Computed values

Rh2Fe2YLaGeSi3 (P4mm, No. 99) by DFT-r2SCAN -> magnetic moment 0.0 μB/atom
MgAl2SiO6 (Cmcm) by DFT-r2SCAN -> mean atomic volume 9 Å³/atom
Ruddlesden-Popper ZrBa2O4 (I4/mmm, No. 139) by G₀W₀@HSE06 -> min. Eg^dir (G0W0, HSE06 start) 5.79 eV, excess of the smallest direct quasiparticle bandgap over the fundamental one in one-shot GW from HSE06 0.20 eV
BiPtO4 (bismuth platinum oxide) (R-3m, No. 166) by r²SCAN+rVV10 -> mean atomic volume 12 Å³/atom
B6C (R-3m, No. 166) by DFT-r2SCAN -> theoretical energy gap 0.0 eV
NiPd2 intermetallic (Immm, No. 71), j: 0.2, double counting: fixed, bands: pbesol, kelvin: 600 by PBEsol+DMFT at 600 K with J = 0.2 eV and a fixed double counting -> smaller of the magnetic-ion shares of the valence and conduction band edge states in DMFT, taken as 0 when no gap exists or a wide band sets it 0.00 %
InTiO (Pmmn) by DFT-r2SCAN -> maximum atomic magnetic moment μ_max 0.48 μB, saturation magnetisation μ_0M_s 0.00 T, modulus of the electron spin polarization P(EF) 0.00 %, FM stabilisation energy against the most favourable competing order -43 meV per magnetic atom
KBaMn4Cu2As5 (I4mm) by DFT-r2SCAN -> incompressibility 38 GPa
SnSi6 (tin silicide) (C2/m, No. 12) by DFT-r2SCAN -> ρ_calc 3.14 g/cc, decomposition energy ΔEd (compound minus competing phases) 45 meV/atom, energy of cohesion 4.42 eV per atom, total DOS at the Fermi energy 0.07 per eV per atom
MgCuGe3N5 (P2_1, No. 4) by DFT-r2SCAN -> E_form -0.3 eV per atom
La2Co3Ru (R-3m), no spin by DFT-r2SCAN -> mean atomic volume 16 Å³/atom
Zr8K15ClO24 (P1, No. 1) by DFT-HSE06 -> magnetic moment 0.0 μB/atom
Y6TiF22 (yttrium titanium fluoride) (P-1, No. 2) by DFT-HSE06 -> theoretical energy gap 6.1 eV
zinc-blende ZnO by DFT-HSE06 -> theoretical minimum direct band gap 2.40 eV; vs observed: band gap 3.27 eV (zinc blende)
Ag2TaNbTe5 (P-1) by r²SCAN+rVV10 -> mean atomic volume 26 Å³/atom
ScW2N5 (P-3) by DFT-r2SCAN -> E_form -0.8 eV per atom
NbAs2 (niobium arsenide) (C2/m, No. 12), compare: mixture by DFT (LDA) -> DFT-LDA atomic volume 17.39 Å³/atom, LDA formation energy -0.603 eV per atom; vs observed: volume 18.01 Å³/atom (295 K, diffraction)
SrW4Ge (strontium tungsten germanide) (Pmm2, No. 25) by DFT-r2SCAN -> total DOS at the Fermi energy 0.44 per eV per atom
CoH (Fm-3m) by DFT-r2SCAN -> maximum atomic magnetic moment μ_max 1.55 μB, saturation magnetisation μ_0M_s 0.00 T, FM stabilisation energy against the most favourable competing order -38.3 meV per magnetic atom; vs observed: ordered moment 1.3 μB (powder, for Co)
BaTeO6S (P2_1, No. 4) by DFT-r2SCAN -> mean atomic volume 18 Å³/atom
Zr3O (zirconium oxide) (R-3, No. 148), (2-1-13) facet by DFT-r2SCAN -> work function φ 3.6 eV
Ni11Sb (nickel antimonide) (P-3m1, No. 164) by DFT-PBEsol -> mean atomic volume 11 Å³/atom
Ru2Sn3 intermetallic (P-3m1, No. 164) by the learned potential PET-MAD, at its own relaxed structure and not DFT's -> volume after relaxation with a machine learning potential 19.22 Å³/atom, MLIP formation energy (MLIP-relaxed structures) -0.036 eV per atom, machine-learned force field energy above the hull of competing phases at MLFF-optimised geometries 115 meV/atom; vs observed: Ru2Sn3 (P-4c2): volume 18.88 Å³/atom (diffraction)
delafossite CrCuO2 by DFT-HSE06 -> magnetic moment 0.0 μB/atom
PtSnS2 (platinum tin sulfide) (Cmcm, No. 63) by r²SCAN+rVV10 -> E_form -0.4 eV per atom
V2NiCuSi2 (vanadium nickel copper silicide) (Pmn2_1, No. 31), (100) facet by DFT-r2SCAN -> surface energy γ 2.4 J/m^2
Co2Zn3 intermetallic (I4/mmm, No. 139) by optB86b-vdW -> mean atomic volume 12 Å³/atom
Ge3WN6 (R-3m, No. 166) by DFT-r2SCAN -> ρ_calc 6.85 g/cc, decomposition energy ΔEd (compound minus competing phases) 218 meV/atom, energy of cohesion 4.87 eV per atom
AlBe2O2N (R3m, No. 160) by DFT-r2SCAN -> magnetic moment 0.0 μB/atom
Rb2CuS2 (rubidium copper sulfide) (Immm, No. 71) by r²SCAN+rVV10 -> incompressibility 36 GPa
BaSrY2S5 (Pbam) by DFT-r2SCAN -> ρ_calc 3.88 g/cc, decomposition energy ΔEd (compound minus competing phases) 50 meV/atom, energy of cohesion 5.42 eV per atom
AuRe3Se4 (gold rhenium selenide) (P-1, No. 2) by r²SCAN+rVV10 -> E_form -0.2 eV per atom